Simulation summary

Within r2SCAN+rVV10, Sc5SnTe5 (C2/m) is found to have a shear modulus of 37 GPa and a Young's modulus of 92 GPa.

P at an interstitial site in pyrochlore Lu2Ru2O7 was studied in DFT-r2SCAN, where its volume that one added P atom takes up equals 13.6 Å³ and its change of the cell's net moment with one P atom added equals 1.13 μB.

Cs2GeTe3O12 (R-3m) was studied in DFT-r2SCAN, where its volume equals 14.2 Å³/atom.

V2RuGe (F-43m) was studied in DFT-r2SCAN, where its volume equals 13.6 Å³/atom.

Within DFT-r2SCAN, the (10-11) surface plane of 6H-BaTcO3 (remark: on (10−11), next to Ba and Tc) is found to have a barrier to splitting gaseous H2 in r2SCAN of 0.164 eV.

Within DFT-r2SCAN, Cu2GeSeS2 (Cc) is found to have a net magnetic moment of 0.00 μB/atom.

A neutral missing O atom in hexagonal perovskite Ba3MgIr2O9 (in the oxygen-rich limit) was studied in DFT-PBEsol, where its formation energy equals 3.12 eV.

Within DFT-r2SCAN, BaPt4As6 (C2/c) is found to have a density of 10.25 g/cm³, an energy above competing phases of -49 meV/atom and a cohesive energy of 4.58 eV/atom.

Ca2BeAsP (Cmc21) was studied in r2SCAN+rVV10, where its net magnetic moment equals 0.00 μB/atom.

Within DFT-r2SCAN, TiRh8 (I4/mmm) is found to have a spin polarisation of the current, negative for the minority spin of 0.00 %, a lowest plasma frequency of any direction of 4.32 eV, a highest plasma frequency of any direction of 5.37 eV, a resistivity times mean free path of 8.7 10⁻¹⁶ Ω m², a resistivity times mean free path, along the best axis of 6.9 10⁻¹⁶ Ω m² and a resistivity times mean free path, along the worst axis of 10.0 10⁻¹⁶ Ω m².

Within DFT-r2SCAN, Mn3Pt12In (Im-3m) is found to have a volume of 15.3 Å³/atom.

The (100) surface plane of Mn5O8 (C2/m) (on: cation) was studied in r2SCAN+U, where its adsorption energy of H2O on a metal or metalloid ion equals -0.96 eV, its adsorption energy of NH3 on a metal or metalloid ion equals -1.10 eV and its adsorption energy of H2O on a metal or metalloid ion less that of NH3 equals 0.13 eV.

Within DFT-r2SCAN, the (100) surface plane of ordered Hf2.5Zr2.5Ga3 (Amm2) (remark: on the ZrGa side of (100), next to Ga and Zr) is found to have an energy of H2's fragments side by side in r2SCAN of -1.93 eV.

Within DFT-r2SCAN, Pd5Ga3 (Pbam) is found to have a bulk modulus of 162 GPa.

BiScTe3 (Pnma) was studied in r2SCAN+rVV10, where its bulk modulus equals 31 GPa.

Within DFT-HSE06, Ga2Sn2S5 (Pna21) is found to have a calculated band gap of 2.33 eV. Measurements on Ga2Sn2S5 (orthorhombic) find a band gap of 2.02 eV.

TlLaTe4 (P4/nbm) (elements: metals) was studied in r2SCAN+rVV10, where its energy of the cheapest swap of two unlike atoms equals 0.88 eV.

The (110) surface plane of cubic antiperovskite Ca3BiN was studied in r2SCAN+rVV10, where its surface energy equals 1.13 J/m2.

Al2Ge2O7 (P-31m) was studied in DFT-r2SCAN, where its volume equals 12.3 Å³/atom. When Al2Ge2O7 (C2/c) is measured, the volume is 11.39 Å³/atom (diffraction).

Within DFT-r2SCAN, the (111) surface of Y2Co2Si2C (C2/m) is found to have a work function of 3.63 eV.

Within r2SCAN+rVV10, the (110) surface plane of MgSnSb2 (I-42d) is found to have an ionization energy of 5.06 eV.

CaIrAl4Si2 (P4/mmm) was studied in DFT-r2SCAN, where its net magnetic moment equals 0.00 μB/atom.

PaSc3 (P-6m2) was studied in DFT-PBEsol (remark: the magnetic order is undecided), where its largest atomic moment equals 0.28 μB, its magnetisation equals 0.08 T, its size of the spin polarisation at Fermi level equals 4 % and its lead of parallel spins over the best other order equals 2 meV per magnetic atom.

Within DFT-r2SCAN, Ca3Zn3Ga2 (Cmcm) is found to have a net magnetic moment of 0.00 μB/atom.

Within DFT-r2SCAN, the (01-12) surface plane of NaOCN (R3m) is found to have a surface energy of 0.20 J/m2.

Within DFT-r2SCAN, the (112) surface plane of Y2Ge5 (Pmmn) is found to have a surface energy of 0.84 J/m2.

Within DFT-r2SCAN, the (110) surface plane of Hg27TeS26 (F-43m) is found to have a surface energy of 0.23 J/m2.

The (110) surface plane of ordered Cu2CdGe0.125Si0.875Se3S (Cm) was studied in DFT-r2SCAN, where its surface energy equals 0.50 J/m2.

MnGe2Se4 (Pnma) was studied in DFT-HSE06, where its calculated band gap equals 1.47 eV.

Within DFT-r2SCAN, the (0001) surface plane of ZnAl10O16 (R3m) is found to have a surface energy of 1.25 J/m2.

In4SnSb4 (I4/m) was studied in r2SCAN+rVV10, where its volume equals 27.8 Å³/atom.

LaPt3Ga2 (P6/mmm) was studied in r2SCAN with the RPA's correction, where its mean energy of a set of vacancies with the RPA's correction equals 1.12 eV.